{"compound": "bismuth copper selenium oxide", "space_group": "P4/nmm, #129", "lab value": "bulk modulus 83 GPa (powder, synchrotron XRD in diamond anvil cell)", "method": "r2SCANh", "bulk elastic modulus [GPa]": 90}
{"compound": "pyrochlore LHO", "method": "r2SCAN0", "E_f [eV per atom]": -3.93}
{"compound": "MnGa4", "space_group": "Im-3m, #229", "lab value": "ordered moment 0.8 μB (cubic PtHg4 type, for Mn, 1.5 K, neutron powder diffraction)", "method": "revPBE+D3", "local spin moment on Mn [Bohr magnetons]": 1.12}
{"compound": "zinc selenite", "space_group": "Pbca, #61", "lab value": "volume 13.40 Å³/atom (diffraction)", "method": "HSE06", "atomic volume [Å^3/atom]": 13.9}
{"compound": "Na2Mg(CO3)2", "space_group": "R-3, #148", "lab value": "bulk modulus 71.1 GPa (single crystal, synchrotron single-crystal XRD in a diamond-anvil cell to 13.7 GPa)", "method": "RPBE, Reuss's bound, as under hydrostatic pressure", "bulk elastic modulus [GPa]": 44}
{"compound": "copper cobalt tin sulphide", "space_group": "I-42m, #121", "system": "on the r2SCAN structure", "method": "G₀W₀@HSE06", "theoretical band gap [eV]": 1.44}
{"compound": "Na2ZnGe2S6", "space_group": "Cc", "method": "OFR2", "a-axis lattice constant [angstrom]": 7.214, "b [angstrom]": 12.284, "length of lattice vector c [angstrom]": 11.401, "β [degrees]": 100.19}
{"compound": "EuIG (EuIG)", "lab value": "a = 12.498 Å (garnet)", "method": "GGA-PBE", "a-axis lattice constant [angstrom]": 12.535}
{"compound": "hcp Cd", "space_group": "P63/mmc", "lab value": "volume 21.59 Å³/atom (diffraction)", "method": "PBE0", "atomic volume [Å^3/atom]": 21.9}
{"compound": "Na2Be4(B2O5)(BO3)2", "space_group": "P1, #1", "system": "on the r2SCAN structure", "method": "r2SCANh", "theoretical band gap [eV]": 6.55}
{"compound": "tetragonal Fe2B", "space_group": "I4/mcm", "lab value": "a = 5.1 Å (tetragonal)", "method": "r²SCAN", "a-axis lattice constant [angstrom]": 5.091, "length of lattice vector c [angstrom]": 4.234}
{"compound": "post-perovskite CaPtO3", "method": "revPBE", "bulk elastic modulus [GPa]": 134}
{"compound": "hexagonal PtPb", "lab value": "a = 4.258, c = 5.467 Å (anti-NiAs type, 298 K)", "method": "r²SCAN", "a-axis lattice constant [angstrom]": 4.328, "length of lattice vector c [angstrom]": 5.531}
{"compound": "skutterudite CeFe4P12", "method": "revPBE+D3", "effective isotropic shear modulus μ [GPa]": 149, "polycrystalline Young's modulus E [GPa]": 351, "isotropic Poisson's ratio": 0.181, "C11 [GPa]": 402, "C12 [GPa]": 74.7, "C13 [GPa]": 74.7}
{"compound": "In4(P2S6)3", "space_group": "P21/c, #14", "method": "HSE06", "E_f [eV per atom]": -0.44}
{"compound": "orthorhombic OsB2", "space_group": "Pmmn", "lab value": "volume 9.18 Å³/atom (diffraction)", "method": "r2SCAN+rVV10", "atomic volume [Å^3/atom]": 9.1}
{"compound": "B20 CoSi", "space_group": "P213", "lab value": "C44 115.9 GPa (single crystal, 300 K)", "method": "BEEF-vdW", "C33 [GPa]": 366, "C44 [GPa]": 119, "C66 [GPa]": 119}
{"compound": "xenotime YPO4", "space_group": "I41/amd", "lab value": "highest zone-centre phonon 1058 cm⁻¹ (Raman)", "method": "LDA", "remark": "without LO-TO splitting", "highest phonon wavenumber at q = 0 (without LO–TO splitting) [cm-1]": 1062}
{"compound": "KBO2", "space_group": "R-3c", "lab value": "volume 14.37 Å³/atom (diffraction)", "method": "PET-MAD (a learned potential that was trained on r2SCAN), at its own relaxed structure and not DFT's", "atomic volume [Å^3/atom]": 14.2}
{"compound": "EuSe2", "space_group": "I4/mcm", "method": "vdW-DF3-opt2", "E_f [eV per atom]": -1.43}
{"compound": "NiO", "space_group": "Fm-3m", "method": "vdW-DF2", "remark": "in its own antiferromagnetic order", "total magnetic moment per atom [μB per atom]": 0.00}
{"compound": "PrRu4P12", "space_group": "Im-3", "method": "LAK", "C33 [GPa]": 289, "C44 [GPa]": 111, "C66 [GPa]": 111}
{"compound": "sperrylite (platinum diarsenide)", "lab value": "volume 17.70 Å³/atom (diffraction)", "method": "GGA-PBE", "atomic volume [Å^3/atom]": 18.5}
{"compound": "tetragonal Mn2Sb", "space_group": "P4/nmm", "lab value": "ordered moment 3.87 μB (Cu2Sb type, for Mn, site M(II))", "method": "MS2", "local spin moment on Mn [Bohr magnetons]": 3.67}